HSE06 gives magnesium aluminium oxide spinel (space group Fd-3m) (+0.75% uniaxial strain along [111]) (remark: doubtful: the k-mesh, or the interpolation on it, may be too coarse) a strong-absorption onset (α = 10 μm⁻¹) of 7.436 eV.

DSH gives vacancy-ordered double perovskite cesium hexachloroplatinate(IV) (+1.6% uniaxial strain along [110], other dimensions held) a calculated E_gap of 5.17 eV. Experimentally, unstrained Cs2PtCl6 (Fm-3m) has an optical gap of 2.16 eV (powder).

HSE06+D3(BJ) predicts that C20H28I2O4 (space group P21/c) (remark: without LO-TO splitting) has a highest optical phonon frequency at Γ of 3224 cm^-1.

OFR2 gives Hf2CrPt (space group P4/mmm) an enthalpy of formation of -0.53 eV/atom.

AM05 gives Pd2TeSe6 (space group P-31m) an enthalpy of formation of -0.20 eV/atom.

r²SCAN gives La6CuAuAl6Si4 (space group P-62m) (+3% biaxial strain in the (0001) plane) an average DOS within approximately ±0.4 eV of the Fermi level of 0.454 states/eV per atom, a strain-induced change in total energy of 13.55 meV atom⁻¹ and an average in-plane normal stress (+ tensile, − compressive) of 2.962 GPa.

r²SCAN predicts that NbIr2 (space group Cmcm) has an enthalpy of formation of -0.51 eV/atom.

PBEsol predicts that Cr3Sn (space group Pm-3n) has a mean atomic volume of 13.2 Å^3/atom.

LDA gives NiPd2Sn4 (space group Cm) (-4.5% biaxial strain in the (010) plane) an average DOS within approximately ±0.2 eV of the Fermi level of 0.397 states/eV per atom.

PBEsol predicts that Ga3BP2Sb2 (space group Cm) (+3% shear strain between [100] and [010]) has an average DOS within approximately ±0.2 eV of the Fermi level of 0.075 states/eV per atom, a strain-induced change in total energy of 2.613 meV atom⁻¹ and a tangential stress of 1.262 GPa.

HSE06 predicts that HfZrRh4 (space group F-43m) has a mean atomic volume of 16.1 Å^3/atom.

MGGAC gives selenium monosulfide (SeS) (space group P1) (remark: doubtful) a directionally averaged hole effective mass (harmonic mean) of 0.842 m_e.

PBEsol+SOC gives CrFePt6 (space group P4/mmm) a magnetization M of 0.87 μ_B/atom.

rVV10 gives Cu2InSn (space group Pmmn) (started as P21/m) (remark: doubtful: it includes the strain energy of another functional's geometry) an enthalpy of formation of 0.04 eV/atom.

HSE12s+SOC predicts that Zn2GaMg (space group Pmma) (+2% uniaxial strain along [001]) has a calculated E_gap of 0.00 eV.

rSCAN gives Tl2MnF4 (space group I4/mmm) (on the lattice of Cs2MnF4) a calculated E_gap of 1.61 eV.